When Li3Sb [Fm-3m] (+5.4% shear strain between [001] and [110]) is calculated with GW (G0W0@LDA), the theoretical band gap is 1.2 eV. Measurements on unstrained Li3Sb (β, Fm-3m) find a band gap of 1.25 eV. When tetragonal ditantalum silicide [I4/mcm] is calculated with WC, the theoretical band gap is 0.0 eV. Experiment gives it a band gap of 0 eV (metallic, no gap). We ran AM05 on CaNiCl3 [Pm-3m] and found that its theoretical band gap is 0.0 eV. When Au2S [Pn-3m] is calculated with PW91, the theoretical band gap is 1.8 eV. We ran HSE06@PBE on tetragonal GaAl2P2As [I-4m2] and found that its theoretical band gap is 2.2 eV. We ran PBEsol on rhombohedral CdCS3 [R-3c] and found that its theoretical band gap is 0.6 eV. We ran HSE06@PBE on tetragonal ordered Mg0.5Hg0.5S [P-4m2] (-1% biaxial strain parallel to (001)) and found that its theoretical band gap is 2.1 eV. When cubic ordered HgSe0.25S0.75 [P-43m] is calculated with PBE0, the theoretical band gap is 0.0 eV. When tetragonal ordered Mg0.5Zn0.5O [P-4m2] is calculated with GW (G0W0@PBEsol), the theoretical band gap is 3.8 eV. Measurements on Mg0.5Zn0.5O (alloy) find a band gap of 4.5 eV (film). We ran GW (G0W0@PBE) on cubic disodium oxide [Fm-3m] (uniaxial strain ε = -3% along [001]) and found that its theoretical band gap is 3.7 eV. When aluminium nitride (uniaxial strain ∥ [1-100]: +3%, transverse dimensions constant) is calculated with PBEsol, the theoretical band gap is 3.8 eV. In experiments on unstrained AlN (wurtzite, P63mc), the band gap is 6.2 eV (300 K, direct). When tetragonal barium trisulfide [P-421m] (-2% biaxial strain parallel to (110)) is calculated with PBE, the theoretical band gap is 1.3 eV. Measurements on BaS3 (P-421m) find a band gap of 2.51 eV (nanostructure, diffuse reflectance).